Ca10Pt7Si3 (P63/mcm): theory against experiment

Volume: calculated: r2SCAN meta-GGA 22.98 Å³/atom | lab: 23.04 Å³/atom (293 K, diffraction)